Computed values

We ran r2SCAN, with independent particles on ErMgTl (P6̄2m, no. 189) (gap: HSE06, wavelength: 365, period: 40, width: 12, height: 150) and found that its film n at 365 nm is 1.94 and its Im(ñ) of the film at 365 nm is 2.97.
We ran r²SCAN on Sc₆MgNi₂ (Immm, no. 71) and found that its bulk modulus K is 68 GPa.
When MgCdZn2Se4 (I-4) is calculated with HSE06, the calculated Eg (direct) is 2.47 eV.
We ran r²SCAN on Y₅Hf₃N₈ (R3̄m, no. 166) and found that its total magnetic moment per atom is 0.00 Bohr magnetons per atom.
When ZnAlAsSe (R3m, no. 160) is calculated with r2SCAN+rVV10, the V/N is 22.6 Å³/atom.
Experimentally, LiNbO3 (R-3) has a volume of 11.26 Å³/atom (diffraction). When ilmenite-type LiNbO₃ (R3̄, no. 148) is calculated with HSE06+D3, the V/N is 10.7 Å³/atom.
We ran GGA-PBEsol on Ti₅ON₄ (Immm, no. 71) and found that its electron-phonon-coupling-weighted log-average phonon energy is 29.0 meV, its λL (clean limit) is 38 nm, its intrinsic coherence length ξ0 is 20 nm, its superconducting gap variation over the Fermi surface is 39 % and its λep⟨(ħω)²⟩ is 1325 meV².
We ran r2SCAN with the gap of HSE06, with independent particles on Sr₃CdIrO₆ (R3̄c, no. 167) and found that its Im(ñ) of the film at 248 nm is 0.40 and its film n at 248 nm is 2.19.
When the (301) Zr₁₀NiSnSb₄ surface (I422, no. 97) (spin-restricted) is calculated with r²SCAN, the γ_surf is 1.55 J/m^2.
We ran DD-r2SCANH with spin-orbit coupling on Sr₃ZnON₂ (P4/mmm, no. 123) and found that its DD-r2SCANH minimum direct gap minus fundamental gap is 0.09 eV.
When CdIn₂SnP₄ (I4̄2m, no. 121) is calculated with HSE06, the calculated Eg (direct) is 1.30 eV.
When Ca₂MnTaO₆ (P2₁/m, no. 11) is calculated with r²SCAN, the G-modulus is 85 GPa and the modulus of elasticity in tension is 217 GPa.
When Mn₁₂Os₁₇ (I4̄3m, no. 217) is calculated with r²SCAN, the largest site-resolved magnetic moment is 2.89 μB, the saturation magnetisation μ_0M_s is 0.00 T, the magnitude of the spin polarization at the Fermi level is 0.00 % and the energy of the lowest non-ferromagnetic order relative to the ferromagnetic state is -305 meV per magnetic atom.
When Ag₂MgGeTe₄ (I4̄2m, no. 121) is calculated with r2SCAN+rVV10, the V/N is 31.5 Å³/atom.
We ran HSE06 on HfGe₂O₆ (P3̄1m, no. 162) and found that its calculated Eg (direct) is 6.05 eV.
We ran HSE06 on TiSn₂O₆ (P4₂/mnm, no. 136) and found that its ion-clamped dielectric constant is 4.49, its frequency of the lowest Γ-point optical mode is 113 cm-1 and its maximum zone-center phonon frequency with LO-TO splitting is 789 cm-1.
When ZrTe3 (P21/m) is calculated with r2SCAN+rVV10, the bulk modulus K is 34 GPa.
When Pb4SiS6 (Cc) is calculated with r2SCAN+rVV10, the bulk modulus K is 28 GPa.
When LaMgNi₂Ge₂ (P3̄m1, no. 164) is calculated with r²SCAN, the V/N is 17.6 Å³/atom.
We ran a model fitted to full electron-phonon transport (PBEsol, on bands fitted to HSE06's, with spin-orbit coupling) on AgPN2 (I-42d) and found that its highest direction-averaged hole power factor (PF), modeled by a fit to full matrix elements is 15 μW/(cm K²).
We ran r2SCAN+rVV10 on the (112̄0) Ca₄PdO₆ surface (R3̄c, no. 167) and found that its γ_surf is 1.18 J/m^2.
We ran G0W0@r2SCAN on Rh₃Pd₂ (R3̄m, no. 166) and found that its hot-electron lifetime at 2 eV (G0W0) is 4.1 fs, its λ_IMFP of electrons at an energy of 2 eV (G0W0) is 5.7 nm, its λ_IMFP of electrons at an energy of 5 eV (G0W0) is 2.7 nm, its τh at 2 eV (G₀W₀) is 2.3 fs and its inelastic mean free path (IMFP) of 2 eV holes from G₀W₀ is 1.1 nm.
We ran rev-vdW-DF2 on TeSe₅ (C2, no. 5) and found that its total magnetic moment per atom is 0.00 Bohr magnetons per atom.
We ran G0W0@r2SCAN, before the exciton on Na₂SeO₄ (P2₁/c, no. 14) and found that its one-shot GW bandgap before subtracting the exciton binding energy is 4.66 eV.
We ran r²SCAN on LiGaCl₄ (P2₁/c, no. 14) and found that its G-modulus is 7 GPa and its modulus of elasticity in tension is 16 GPa.
We ran r²SCAN on Ho₂Co₁₂Si₇ (P6̄, no. 174) and found that its V/N is 12.3 Å³/atom.
When MgBe2Te3 (Cc) is calculated with DD-r2SCANH with spin-orbit coupling, the calculated Eg is 2.92 eV.
Experimentally, Te2O5 (P21) has a density of 5.69 g/cm³. We ran r2SCAN+rVV10 on Te2O5 (P21) and found that its density is 5.76 g/cc, its signed distance to the hull of all other phases (positive above) is 1 meV atom⁻¹ and its E_coh per atom is 3.82 eV per atom.
We ran r²SCAN on Zr₂Al₃ (Fdd2, no. 43) and found that its λ⟨ω²⟩ (r2SCAN, with any SOC correction) is 186 meV² and its logarithmic moment ω_log of the Eliashberg spectral function at the r2SCAN level, after any spin-orbit correction is 19.5 meV.
When pyrite-type MgSe₂ is calculated with r2SCAN+rVV10, the enthalpy of formation is -1.00 eV per atom.
We ran the bands' velocities (r2SCAN, with PBEsol's spin-orbit correction) on CdPb₂As₂ (R3̄m, no. 166) and found that its plasma frequency ωp (r²SCAN, with any spin-orbit correction) is 3.58 eV.
We ran r2SCAN+rVV10 on ordered AgTe₀.₅S₁.₅ (Cc, no. 9) and found that its total magnetic moment per atom is 0.00 Bohr magnetons per atom.